Calculated properties

Crystal  Symmetry  System  Functional  Calculated band gap [eV]  expt.
CdZn4S4Te  Cm  -  revPBE  0.3  -
HfSn$_{2}$S$_{4}$Se$_{2}$  Cm  -  rev-vdW-DF2  0.7  -
CsNa$_{2}$BO$_{3}$  -  (100) thin film, about 9 Å thick  RPBE  1.7  -
Sn$_{2}$GeSe$_{6}$  -  two-dimensional structure  HSE06+D3(BJ)  1.0  -
HfZrSiGeO$_{8}$  I-4m2  -  DFT (PBEsol)  4.5  -
Ge  -  -  B3LYP  0.5  -
Al2PAs  R3m  (11-20) surface, 13.8 Å film  PBE+D3  0.9  -
C  Fd-3m  -  TPSS  4.2  band gap 5.3 eV (diamond, 300 K)
rutile GeO2  P42/mnm  (100) surface, 9.0 Å film  PBEsol+D3(BJ)  1.9  bulk GeO2 (rutile, P42/mnm): band gap 4.68 eV (10 K, optical absorption)
Si2GeSn  P3m1  (11-20) surface, 4.1 Å film, hydrogen-capped  DFT (PBE)  2.4  -
PbSn3O4  Pmm2  -  HSE06@PBE  0.7  -
B$_{2}$NP(11-20) surface  R3m  7.2 Å film  DFT-LDA  0.2  -
GeBiSbTe4  R3m  nanosheet, 1 monolayer  HSE06 hybrid DFT  1.2  bulk GeBiSbTe4 (trigonal, R-3m): band gap 0.2 eV
MoWO6  Amm2  -  r2SCAN meta-GGA  1.9  -
CsBSe$_{3}$  P2$_{1}$/c  -  DFT (PBE)  1.6  -
tetragonal LaVO4  I41/amd  -  HSE06 hybrid DFT  4.5  LaVO4 (monoclinic monazite, P21/c): band gap 3.5 eV (powder)
NbSSe  Cm  -  PBE+D3(BJ)  0.0  -
NaTmO$_{2}$(001) surface  I4$_{1}$/amd  7.7 Å film  DFT (PBE)  0.0  -
Hf$_{2}$N$_{2}$O  C2/c  -  r2SCAN meta-GGA  2.5  -
Cu2Sb-type MnAlGe(001) surface  -  5.8 Å film  r2SCAN meta-GGA  0.0  bulk MnAlGe (P4/nmm): band gap 0 eV (metallic, no gap)
Ga$_{2}$Al$_{3}$P$_{2}$As$_{3}$(010) surface  Cm  4.0 Å film  HSE06@PBE  2.6  -
Sn$_{2}$SO$_{3}$  R-3m  -  r2SCAN meta-GGA  2.4  -
TaNb$_{2}$N$_{5}$  Cmc2$_{1}$  -  PBE0@PBE  2.8  -
Cu$_{2}$Te$_{4}$BrCl  -  two-dimensional structure  HSE06 hybrid DFT  1.8  -